r²SCAN predicts that TiCrB (space group P$\bar{6}$2m) has a net magnetization of 0.5 μB per atom.
r²SCAN gives Li$_4$SbF$_7$ (space group F$\bar{4}$3m) a net magnetization of 0.0 μB per atom.
r²SCAN predicts that Sr$_3$MoO$_6$ (space group P$\bar{3}$1c) has a net magnetization of 0.0 μB per atom.
r2SCAN+rVV10 gives SiF (space group P$\bar{3}$m1) a K$_0$ of 27 GPa.
PBE predicts that B$_2$O$_2$S (space group R3) has an enthalpy of formation of -1.7 eV atom⁻¹.
r2SCAN+rVV10 gives CaLa$_2$Te$_4$ (space group I$\bar{4}$2d) a net magnetization of 0.0 μB per atom.
r²SCAN gives FePd$_5$H (space group Cm) a net magnetization of 0.7 μB per atom.
HSE06 predicts that CsVI$_3$ (space group P6$_3$/mmc) has a theoretical minimum direct band gap of 3.75 eV.
r2SCAN+rVV10 gives Rb$_2$TiO$_3$ (space group Cmcm) a mean atomic volume of 17 Å3/atom.
PBE gives Eu$_2$OCl$_2$ (space group P$\bar{3}$m1) a mean atomic volume of 26 Å3/atom.
r2SCAN+U+rVV10 predicts that NiMnSc$_2$O$_6$ (space group P2$_1$/c) has a mean atomic volume of 10 Å3/atom.
r2SCAN+rVV10 gives Tl$_2$Hg$_3$S$_4$ (space group P1) an enthalpy of formation of -0.2 eV atom⁻¹.
diffusion Monte Carlo on cohesion (with LDA's fixed nodes, against r2SCAN) gives Cs2SiF6 (space group Fm-3m) a cohesive energy correction ΔE$_{coh}$ from diffusion quantum Monte Carlo of 0.03 eV atom⁻¹.
r²SCAN gives Cs$_3$GaCl$_6$ (space group F$\bar{4}$3m) a net magnetization of 0.0 μB per atom.
r²SCAN gives PdPtCuGa (space group P4/nmm) an enthalpy of formation of -0.5 eV atom⁻¹.
PBE gives Sr3TeO6 (space group P21/c) a ρ$_{calc}$ of 5.27 g cm⁻³, an energy above the convex hull of competing phases of -154 meV/atom and an atomisation energy per atom of 4.91 eV atom⁻¹.
Experiment gives Cu2ZnGeS4 (wurtz-stannite, Pmn21) a density of 4.346 g/cm³ (300 K, X-ray). r²SCAN gives kesterite Cu2ZnGeS4 (space group I-4) a ρ$_{calc}$ of 4.41 g cm⁻³, an energy above the convex hull of competing phases of -6 meV/atom and an atomisation energy per atom of 3.69 eV atom⁻¹.
r²SCAN gives Zr$_2$As (space group P4/nmm) a net magnetization of 0.0 μB per atom.
r²SCAN gives Fe$_3$Ir$_2$ (space group I4/mmm) a ρ$_{calc}$ of 13.85 g cm⁻³, an atomisation energy per atom of 5.80 eV atom⁻¹ and a density of states at the Fermi level of 0.662 per eV per atom.
PBEsol+DMFT at 600 K with a fixed double counting predicts that Li$_2$Fe$_3$Ni$_9$BP$_6$ (space group P$\bar{6}$) (double counting: fixed, kelvin: 600) has a smaller of the magnetic-ion shares of the valence and conduction band edge states in DMFT, taken as 0 when no gap exists or a wide band sets it of 0.0 %.
r2SCAN+rVV10 gives CrRuF8 (space group P-1) a ρ$_{calc}$ of 4.27 g cm⁻³, an energy above the convex hull of competing phases of 96 meV/atom and an atomisation energy per atom of 4.08 eV atom⁻¹.
r²SCAN gives LiLu$_2$NbO$_6$ (space group R3) an enthalpy of formation of -3.3 eV atom⁻¹.
As measured, K2NiO2 (I4/mmm) has a volume of 20.06 Å³/atom (diffraction). PBE gives K2NiO2 (space group Immm) a mean atomic volume of 15 Å3/atom.
Measurements on LaCuO2 (R-3m) find a volume of 18.10 Å³/atom (diffraction). HSE06 gives delafossite LaCuO$_2$ a mean atomic volume of 18 Å3/atom.
r2SCAN+rVV10 gives MgMn2P2 (space group P21/m) a ρ$_{calc}$ of 3.64 g cm⁻³, an energy above the convex hull of competing phases of 81 meV/atom and an atomisation energy per atom of 3.75 eV atom⁻¹.
r²SCAN predicts that LiSr$_4$CuO$_4$(CO$_3$)$_2$ (space group I$\bar{4}$2m) has a ρ$_{calc}$ of 4.51 g cm⁻³, an energy above the convex hull of competing phases of -16 meV/atom and an atomisation energy per atom of 5.47 eV atom⁻¹.
r2SCAN+rVV10 gives Ni5Be3BiTe (space group P4/nmm) an enthalpy of formation of -0.3 eV atom⁻¹.
r2SCAN+rVV10 gives Sr$_2$BiH (space group P4/mmm) a theoretical band gap E$_g$ of 0.0 eV.
PBEsol+Gutzwiller gives YCo$_3$Zn$_2$ (space group P6/mmm) a Gutzwiller mass enhancement m*/m of 1.28, a Sommerfeld constant per mole of formula units from the Gutzwiller method of 25.2 mJ/(mol K²) and a single-axis root-mean-square local moment of the most magnetic atom in the Gutzwiller approximation of 1.38 μ_B.
r²SCAN gives BaLaMnO$_4$ (space group I4mm) a ρ$_{calc}$ of 6.47 g cm⁻³, an energy above the convex hull of competing phases of 40 meV/atom and an atomisation energy per atom of 5.89 eV atom⁻¹.
Measurements on AgPO3 (P21/c) find a volume of 13.24 Å³/atom (293 K, diffraction). PBE predicts that AgPO$_3$ (space group I$\bar{4}$m2) has a mean atomic volume of 29 Å3/atom.
r²SCAN gives Ta$_3$GaC$_2$ (space group P6$_3$/mmc) an enthalpy of formation of -0.6 eV atom⁻¹.